{"compound": "ScAgC2", "space_group": "P4/nmm", "system": "P = 4 GPa", "method": "PBE", "DOS within ~0.2 eV of EF [states/eV per atom]": 0.203}
{"compound": "Ga4AlSb5", "space_group": "I-4m2", "method": "LDA", "direction-averaged hole mass mh (harmonic mean) [mₑ]": 0.059, "G_VRH [GPa]": 34.09, "modulus of elasticity (Hill average) [GPa]": 85.03, "elastic stiffness coefficient c11 [GPa]": 107.2, "elastic stiffness coefficient c12 [GPa]": 20.82}
{"compound": "WVSn2S8", "space_group": "C2/m", "method": "LDA", "DOS within ~0.4 eV of EF [states/eV per atom]": 0.478}
{"compound": "WCo3PtPd3", "space_group": "P-4m2", "method": "MACE-MPA-0 (machine-learned potential)", "G_VRH [GPa]": 83.36, "modulus of elasticity (Hill average) [GPa]": 220.1, "elastic stiffness coefficient c11 [GPa]": 270.6, "elastic stiffness coefficient c12 [GPa]": 190.2, "elastic stiffness coefficient c13 [GPa]": 151.1, "elastic stiffness coefficient c33 [GPa]": 309.2}
{"compound": "Ag5PS4Cl2", "space_group": "Amm2", "system": "+2% [001] uniaxial strain", "method": "r2SCAN", "V/N [Å^3/atom]": 21.7, "experimental value": "unstrained Ag5PS4Cl2 (Amm2): volume 21.53 Å³/atom (diffraction)"}
{"compound": "Cd2BiTaO6", "space_group": "R-3", "system": "-1% isotropic strain within the (0001) plane", "method": "HSE06@PBE", "theoretical VBM–CBM gap [eV]": 3.20}
{"compound": "ordered Ba0.5Sr0.5Zr0.5Ti0.5O3", "space_group": "Pmmm", "method": "PBEsol", "cell parameter a [Å]": 4.075, "b-axis lattice constant [Å]": 5.713, "length of lattice vector c [Å]": 5.719, "crystal density [g/cm^3]": 5.738, "⟨dNN⟩ [Å]": 2.160}
{"compound": "VW2NbS8", "space_group": "Pmm2", "method": "PBE+D3(BJ)", "magnetization M [μB per atom]": 0.02}
{"compound": "Gd3Fe4Ge4", "space_group": "Immm", "method": "PBE+U", "magnetization M [μB per atom]": 1.21}
{"compound": "InGa2P2Sb", "space_group": "Imm2", "method": "PET-OMat-S (machine-learned potential)", "V/N [Å^3/atom]": 25.4}
{"compound": "ordered Ga0.5Al0.5Sb", "space_group": "R3m", "method": "vdW-DF-C09", "bulk modulus K [GPa]": 53}
{"compound": "zinc-blende GaP", "space_group": "F-43m", "method": "PBEsol+D3(BJ)", "direction-averaged hole mass mh (harmonic mean) [mₑ]": 0.198, "experimental value": "hole mass 0.6 m_e (cubic)"}
{"compound": "ordered GaP0.5As0.5", "space_group": "P-4m2", "system": "+1% isotropic strain within the (100) plane", "method": "r2SCAN", "strain energy Es [meV/atom]": 2.362, "mean in-plane stress σ∥ (positive = tensile) [GPa]": 1.741}
{"compound": "YSc2InN4", "space_group": "Pmm2", "method": "PBEsol", "theoretical minimum vertical band gap [eV]": 0.690}
{"compound": "ordered ZnIn0.5Al1.5O4", "space_group": "R-3m", "method": "PBE", "remark": "doubtful: it includes the strain energy of another functional's geometry", "enthalpy of formation [eV per atom]": -2.25}
{"compound": "hexagonal Mg2Ni", "space_group": "P6222", "system": "+2.4% biaxial strain in the (11-20) plane", "method": "PBE", "cell parameter a [Å]": 5.271, "length of lattice vector c [Å]": 13.51, "crystal density [g/cm^3]": 3.356, "⟨dNN⟩ [Å]": 2.659, "shortest Mg–neighbor distance in the first coordination shell [Å]": 2.646, "d_max from Mg to its first coordination shell [Å]": 3.495, "experimental value": "unstrained Mg2Ni (Mg2Ni type, P6222): density 3.46 g/cm³; unstrained Mg2Ni (hexagonal, P6222): a = 5.19, c = 13.22 Å"}
{"compound": "NiAl", "space_group": "R-3m", "method": "PBE", "DOS within ~0.2 eV of EF [states/eV per atom]": 0.407, "average band velocity magnitude at EF [10⁵ m/s]": 6.291, "structural energy difference relative to the Amm2 form [meV/atom]": 47.60}
{"compound": "Pb3SnSe2Te2", "space_group": "Pmmm", "method": "PET-MAD-S 1.6 (machine-learned potential)", "remark": "without LO-TO splitting", "highest Γ-point phonon frequency [cm-1]": 115}
{"compound": "4H-SiC", "system": "starting from the P63mc structure", "method": "PW91", "remark": "doubtful: it includes the strain energy of another functional's geometry", "structural energy difference relative to the P3m1 form [meV/atom]": -0.19}
{"compound": "LaSbIn2O6", "space_group": "P-3m1", "system": "P = 6 GPa", "method": "PBEsol", "V/N [Å^3/atom]": 14.4}
{"compound": "ZrCoH3", "space_group": "Cmcm", "method": "PBE", "V/N [Å^3/atom]": 7.9}
{"compound": "Sr4MnFeO6", "space_group": "Cc", "method": "PBE+U", "max. atomic spin moment ms [μB]": 4.410}
{"compound": "Li2S", "space_group": "Fm-3m", "system": "same cell size and shape as Li2Se", "method": "PBE+D4", "direction-averaged hole mass mh (harmonic mean) [mₑ]": 0.772, "G_VRH [GPa]": 25.45, "modulus of elasticity (Hill average) [GPa]": 55.07, "elastic stiffness coefficient c11 [GPa]": 62.21, "elastic stiffness coefficient c12 [GPa]": 1.82}
{"compound": "TaGe", "space_group": "P6_3/mmc", "method": "PBEsol", "V/N [Å^3/atom]": 21.6}